tetragonal Sn3GaZn4Sr2 (space group P-4m2, No. 115), Bi atom occupying a Sn lattice site (4-fold site), substituted fraction x = 1/12 by DFT-PBEsol -> substitution energy 0.34 eV
MgCd4O5 (space group I-4), (100) surface, 15.7 Å film by HSE03 -> theoretical band gap 0.67 eV
hexagonal MnBaCO3F2 (space group P6_3/m, No. 176), K atom occupying a Ba lattice site, substituted fraction x = 1/6 by r²SCAN+rVV10 -> net spin moment of the cell 29 μB, largest spin moment on one atom 4.116 μB
tetragonal V5Se4 (space group I4/m, No. 87), Zr atom occupying a vanadium lattice site (12-fold site), substituted fraction x = 1/15 by r²SCAN-L (remark: doubtful: it includes the strain energy of another functional's geometry) -> substitution energy 0.25 eV
monoclinic lanthanum orthovanadate (space group P2_1/c, No. 14) by DSH -> theoretical widest gap near the Fermi level 6.815 eV, theoretical gap between filled and empty levels 6.815 eV [expt.: band gap 3.4 eV (monoclinic monazite, powder, 300 K, diffuse reflectance)]
Ba2SiO2S2 (space group P21/m), Cl substituting for S (5-fold site), 1 in 8 by DFT-PBEsol -> theoretical gap between filled and empty levels 0.675 eV
hexagonal silicon(IV) oxide (space group P6_322, No. 182), Br atom occupying an O lattice site (site 1 of 2), substituted fraction x = 1/24 by DFT-PBEsol -> net spin moment of the cell 1.004 μB, largest spin moment on one atom 0.171 μB
trigonal TiTa2Si2C5 (space group P3m1, No. 156), Ge atom occupying a C lattice site (next to 4 Si), substituted fraction x = 1/15 by rev-vdW-DF2 (remark: doubtful: it includes the strain energy of another functional's geometry) -> substitution energy 1.33 eV
fergusonite lutetium orthoniobate (space group C2/c, No. 15), Ca atom occupying a Lu lattice site, substituted fraction x = 1/4 by DFT (LDA) (remark: doubtful) -> net spin moment of the cell 0.016 μB, largest spin moment on one atom 0.001 μB
La2Cu6P3 (space group P-62m) by r²SCAN+SOC (remark: doubtful: it includes the strain energy of another functional's geometry) -> formation energy -0.66 eV/atom
tetragonal ZnIr3V2 (space group P4/mmm, No. 123), neutral vacant vanadium site, cell size N_atoms = 24 by HISS -> density of states within about 0.4 eV of the Fermi level 0.431 states/eV per atom
tetragonal BiIn2Ti5 (1 0 0) (space group I4/mmm, No. 139), 6.3 Å thick by hybrid DFT (HSE06) -> theoretical band gap 0.00 eV
TiZr2Te6, ultrathin sheet by hybrid DFT (HSE06) (remark: doubtful) -> density of states within about 0.4 eV of the Fermi level 0.202 states/eV per atom
orthorhombic PdK2F3Br (space group Amm2, No. 38) by SevenNet-l3i5 (machine-learned potential) -> bulk modulus 17 GPa
Mn2FeNi (space group I-4m2), (100) surface, 7.0 Å film by DFT (r2SCAN) (remark: doubtful) -> work function 3.98 eV
trigonal ordered PtSSe0.6Te0.4 (space group P3m1, No. 156), neutral Pt antisite on the Se site (site 2 of 3), cell size N_atoms = 45 by r²SCAN+D3(BJ) -> largest shift of a host atom 0.280 Å
monoclinic K5H3F2 (0 1 0) (space group C2/m, No. 12), 5.8 Å thick by DFT-PBEsol -> electron affinity 0.85 eV
hexagonal GaZnFe4C2 (space group P-6m2, No. 187) by DFT-PBEsol -> lattice constant a 2.805 Å, lattice constant c 12.08 Å
trigonal AlGa2Ni2 (11-20) (space group P-3m1, No. 164), 6.0 Å thick by HISS+SOC (remark: doubtful: it includes the strain energy of another functional's geometry) -> surface energy 1.70 J/m2
triclinic Ga6InP7 (space group P1, No. 1), neutral In self-interstitial, cell size N_atoms = 28 by r²SCAN+D4 -> theoretical widest gap near the Fermi level 0.503 eV, theoretical gap between filled and empty levels 0.000 eV
Sr4Al6O12S (space group I-43m), Sn substituting for Al, 1 in 12 by r²SCAN+D3(BJ) -> substitution energy 6.41 eV
L12 titanium trialuminide (1 1 1) (space group Pm-3m, No. 221), 4.6 Å thick by BLYP (remark: doubtful: the average over energy may be far from the value at the Fermi level itself, and can even change the other way) -> density of states within about 0.2 eV of the Fermi level 0.960 states/eV per atom
orthorhombic B2NP (1 0 0) (space group Pmn2_1, No. 31), 4.3 Å thick by GW (G0W0 from PBEsol) -> theoretical band gap 2.36 eV
orthorhombic Ni2La3Si3 (0 1 0) (space group Cmcm, No. 63), 10.9 Å thick by DFT (LDA) -> density of states within about 0.2 eV of the Fermi level 0.663 states/eV per atom
orthorhombic Ni3Pd2GeSi3 (space group Amm2, No. 38), neutral vacant Ni site (site 2 of 2), 36-atom supercell, referenced to the pure elements by DFT (r2SCAN) -> formation energy 1.19 eV
AlB4N5 (space group I-4), neutral O interstitial, 30-atom cell by GFN1-xTB (tight binding) -> theoretical widest gap near the Fermi level 4.289 eV, theoretical gap between filled and empty levels 4.289 eV
orthorhombic NbScP (0 1 0) (space group Pnma, No. 62), 10.6 Å thick by DFT (r2SCAN) -> density of states within about 0.2 eV of the Fermi level 0.661 states/eV per atom
KBiSeTe (space group R3m) by GAM (remark: without LO-TO splitting) -> highest zone-center phonon 126 cm-1
monoclinic Y6C2NTe3 (0 1 0) (space group C2/m, No. 12), 16.9 Å thick by hybrid DFT (HSE06) -> density of states within about 0.2 eV of the Fermi level 0.323 states/eV per atom
monoclinic Mo3ZrC2N2 (space group C2/m, No. 12), neutral C antisite on the N site, cell size N_atoms = 32 by DFT-PBEsol -> density of states within about 0.4 eV of the Fermi level 0.339 states/eV per atom
CrB-type manganese monoboride (0 0 1), 8.8 Å thick by HSEsol -> magnetic moment 1.34 μB/atom
Rb2Cd2OSe2 (space group C2/m), (010) surface, 8.5 Å film by DFT (r2SCAN) -> electron affinity 2.69 eV